DFT results

DFT (PBEsol) run on La6AgGa (space group I4/mmm) finished: bulk modulus K = 37 GPa
DFT (PBEsol) run on (110)-oriented tetragonal AuC2Rb surface (space group P4/mmm), 6.3 Å slab finished: specific surface energy = 0.13 J/m²
r2SCAN+D3(BJ) run on In2Al5AsSb6 (space group Imm2), neutral As-on-In antisite (next to 2 As and 2 Sb), 28-atom cell, from the pure elements (remark: doubtful: it includes the strain energy of another functional's geometry) finished: energy of formation = 1.80 eV
r2SCAN meta-GGA run on triclinic Al7GaN4P4 (space group P1) finished: mean atomic volume = 14.8 A^3/atom
r2SCAN+SOC run on (11-20)-oriented trigonal GeS2Sc3 surface (space group P-3m1), 3.7 Å slab finished: electron work function = 3.55 eV
DFT (PBEsol) run on tetragonal CoFe2NiSn4Zr4 (space group P4) finished: ΔHf = -0.44 eV atom⁻¹
r2SCAN+SOC run on (10-11)-oriented trigonal IrPdRh surface (space group P-3m1), 9.2 Å slab (remark: doubtful: it includes the strain energy of another functional's geometry) finished: specific surface energy = 2.18 J/m²
r2SCAN+rVV10 run on monoclinic Cl2PtS2 (space group C2/m), two-dimensional crystal, 1 ML finished: ionization potential (IP) = 7.02 eV
DFT-LDA run on (010)-oriented orthorhombic Al2Ca3Si2 surface (space group Immm), 4.5 Å slab finished: DOS within ~0.2 eV of EF = 0.984 states/eV per atom
rev-vdW-DF2 run on CoFe5Ni4, thin (110)-oriented layer, ~8 Å slab cut parallel to the {310} planes of the tetragonal parent structure finished: magnetic moment per atom = 1.76 μ_B/atom
DFT-LDA run on (100)-oriented tetragonal ClMnO3Sr2 surface (space group P4/nmm), 5.8 Å slab finished: ionization potential (IP) = 3.21 eV
r2SCAN meta-GGA run on orthorhombic Ge2HfPd2Zr (space group Pmn21) finished: bulk modulus K = 164 GPa
r2SCAN+D3(BJ) run on monoclinic CoTaTe2 (space group P21/c), two-dimensional crystal, 1 ML finished: mean NN distance = 2.527 angstrom, thickness t measured between outermost atomic centres = 4.609 angstrom, lattice constant a = 6.284 angstrom, cell length b = 7.709 angstrom
r2SCAN+SOC run on PbO2 (space group Pnma) (remark: doubtful: the average over energy may be far from the value at the Fermi level itself, and can even change the other way) finished: DOS within ~0.4 eV of EF = 0.543 states/eV per atom
MS-PBEl run on (110)-oriented orthorhombic AlAuCaSr surface (space group Amm2), 10.9 Å slab finished: DOS within ~0.2 eV of EF = 0.762 states/eV per atom
DFT (PBEsol) run on hexagonal N2WZn (space group P63/mmc) (remark: doubtful: the gap is so narrow that the bands may be inverted) finished: CBM effective mass = 0.44 m_e
SevenNet-l3i5 (machine-learned potential) run on hexagonal N2PW3 (space group P-62c) finished: mean atomic volume = 11.7 A^3/atom
DFT-LDA run on Rb2ReI6 (space group Fm-3m), (111) surface, 13.0 Å film (remark: not the ground state; doubtful: it includes the strain energy of another functional's geometry) finished: specific surface energy = 0.09 J/m²
r2SCAN+rVV10 run on monoclinic Ge2Sb4SeTe7 (space group Pm), iodine-for-tellurium substitution (I(Te)) (site 2 of 7), 1 out of 14 finished: substitution energy E_sub = 0.15 eV
r2SCAN+D4 run on (010)-oriented orthorhombic CaHgP2Sr surface (space group Cmc21), 8.3 Å slab finished: electron affinity = 1.86 eV
mBJ run on α-zinc orthovanadate, cobalt-for-zinc substitution (Co(Zn)) (site 1 of 2), 1 out of 6 finished: total magnetic moment per cell = 3 Bohr magnetons, largest local magnetic moment (spin contribution) = 2.773 Bohr magnetons
PET-OMat-S (machine-learned potential) run on MoCS (space group Cmc21) finished: mean atomic volume = 11.8 A^3/atom
HSE06 hybrid DFT run on trigonal Al3Mo2Zn9 (space group P-3m1), neutral zinc-on-molybdenum antisite (Zn(Mo)), 42-atom host supercell, chemical potentials taken from the elemental phases (remark: doubtful: it includes the strain energy of another functional's geometry) finished: energy of formation = 2.49 eV
PBEsol+SOC run on BaSrAg6In (space group P3m1) finished: DOS within ~0.4 eV of EF = 0.428 states/eV per atom
DFT-LDA run on tetragonal Ge8Si7Sn (space group P-4m2), boron-for-silicon substitution (B(Si)) (site 3 of 4), 1 out of 14 (remark: doubtful: it includes the strain energy of another functional's geometry) finished: substitution energy E_sub = 0.85 eV
HSE06 hybrid DFT run on Cr3GaHfSe8 (space group R3m), neutral F interstitial, 26-atom cell, from the pure elements (remark: doubtful: it includes the strain energy of another functional's geometry) finished: energy of formation = -1.03 eV
PET-MAD-S 1.6 (machine-learned potential) run on trigonal GeSeSnTe (space group P3m1), neutral germanium-on-tellurium antisite (Ge(Te)) (site 2 of 3), 48-atom host supercell, chemical potentials taken from the elemental phases finished: energy of formation = 1.37 eV
DFT (PBEsol) run on LuTlPo2 (space group R-3m), (11-20) surface, 13.2 Å film finished: computed VBM–CBM gap = 0.71 eV
optPBE-vdW run on orthorhombic Ca2In8Sn (space group Cmmm), hafnium-for-calcium substitution (Hf(Ca)), 1 out of 6 finished: DOS within ~0.4 eV of EF = 0.510 states/eV per atom
r2SCAN meta-GGA run on (10-10)-oriented trigonal Nb2Ru surface (space group P-3m1), 7.8 Å slab finished: electron work function = 3.95 eV
MS0 run on Sc2AgGa2 (space group P4/mbm), neutral H interstitial, 30-atom cell, from the pure elements (remark: doubtful: it includes the strain energy of another functional's geometry) finished: energy of formation = -0.33 eV
vdW-DF-cx run on D019 Fe3Sn (space group P63/mmc) finished: DOS within ~0.4 eV of EF = 0.723 states/eV per atom, spin polarization near EF = -19.88 %, largest local magnetic moment (spin contribution) = 2.392 Bohr magnetons; vs expt.: ordered moment 2.2 μB (for Fe, saturation magnetisation)